Simulation summary

Formula & Symmetry & System & Method & Remark & Atomic volume [Å3/atom] & experimental value \\
\hline
BaCd2S3 & Immm & - & DFT-LDA & - & 23 & - \\
Rh1 W1 & Pmma & -1.2% biaxial strain in the (010) plane & r²SCAN+SOC & - & 14 & - \\
Ga1 S1 & Pnnm & - & PBEsol+D3(BJ) & doubtful: it relaxed to a cell whose proportions differ from the given one's by over 8% & 19 & Ga1 S1 (P63/mmc): volume = 21.57 Å³/atom (diffraction) \\
LaZn5P & P4/mmm & - & HISS+SOC & - & 21 & - \\
Cu2ZnSnS4 & I-4 & +1% uniaxial strain along [001] & r2SCAN meta-GGA & - & 20 & unstrained Cu2ZnSnS4 (I-4): volume = 20.02 Å³/atom (293 K, diffraction) \\
ordered Hf0.2Zr0.8Se2 & P-3m1 & +2% uniaxial strain along [11-20] & rVV10 & - & 26 & - \\
Al1 B6 Zr2 & R-3m & - & r2SCAN meta-GGA & - & 10 & - \\
Ba1 N2 Zr1 & P4/nmm & - & DFT (PBEsol) & doubtful: two programs disagree under PBEsol & 18 & - \\
Cu4 Hf1 Te4 & I-42m & - & r2SCAN meta-GGA & - & 25 & - \\
As2 B3 Sb1 & P3m1 & -1.5% biaxial strain in the (10-10) plane & r2SCAN meta-GGA & - & 15 & - \\
Al3 Cu4 W1 & P4/mmm & - & r²SCAN+SOC & - & 13 & - \\
Mg1 O4 Os1 & P2/c & - & MACE-MPA-0 (machine-learned potential) & - & 11 & - \\